Formula	Space group	observed	Theory	Remark	Result
GaAs	-	highest zone-centre phonon = 269.1 cm⁻¹ (polycrystal, 295 K, micro-Raman)	RPBE	without LO-TO splitting	ω_max(Γ) 244 1/cm
HoVO4	I41/amd	volume = 12.98 Å³/atom (diffraction)	r²SCAN+D3	-	mean atomic volume 13.0 Å³/atom
AlOCl	Pmmn	-	r2SCAN	-	cohesion energy 5.21 eV per atom
NaVSi2O6	C2/c	volume = 10.67 Å³/atom (diffraction)	rVV10	-	mean atomic volume 10.9 Å³/atom
Dy3Ga5O12	Ia-3d	volume = 11.65 Å³/atom (300 K, diffraction)	r2SCAN	-	mean atomic volume 11.5 Å³/atom
mcconnellite (CuCrO2)	-	ordered moment = 2.8 μB (single crystal, for Cr, 5 K, neutron diffraction)	LDA	-	spin magnetic moment of Cr 2.01 Bohr magnetons
scheelite SrWO4	I41/a	formation enthalpy = -398.3 kcal/mol, or -2.879 eV/atom (298 K)	r2SCAN	-	ΔEf -2.87 eV per atom
rhombohedral KIO3	R3m	KIO3 (monoclinic): refractive index = 1.828 (single crystal, at 589 nm, middle principal value)	PBE0	of the electrons alone, at long wavelengths	real part of the refractive index 1.74; birefringence 0.122
LiCa3OsO6	R-3c	volume = 12.17 Å³/atom (290 K, diffraction)	vdW-DF3-opt2	-	mean atomic volume 12.0 Å³/atom
omeiite (OsAs2)	Pnnm	a = 5.412, b = 6.19, c = 3.013 Å (diffraction, on the paper's own axes)	rVV10	-	lattice parameter along the a axis 5.529 Å; unit-cell parameter b 6.326 Å; unit-cell edge length c 3.094 Å
Na5Al3F14	P4/mnc	volume = 11.63 Å³/atom (diffraction)	revPBE+D3	-	mean atomic volume 12.0 Å³/atom
farringtonite Mg3(PO4)2	P21/c	formation enthalpy = -3780.7 kJ/mol (298 K)	revPBE+D3	-	ΔEf -2.56 eV per atom
Co2B	I4/mcm	a = 5.012, c = 4.22 Å (C16 (CuAl2 type))	MS2	-	lattice parameter along the a axis 4.886 Å; unit-cell edge length c 4.320 Å
hexagonal ReB2	-	volume = 9.08 Å³/atom (diffraction)	PET-OMATPES (a learned potential that was trained on r²SCAN), at its own relaxed structure and not DFT's	-	mean atomic volume 9.1 Å³/atom
YAP (YAlO3)	-	YAlO3 (P63/mmc): volume = 12.34 Å³/atom (diffraction)	r2SCAN	-	mean atomic volume 10.2 Å³/atom
delafossite CoPdO2	R-3m	a = 2.83, c = 17.745 Å (3R delafossite, powder X-ray diffraction)	r²SCAN+D4	-	lattice parameter along the a axis 2.817 Å; unit-cell edge length c 17.722 Å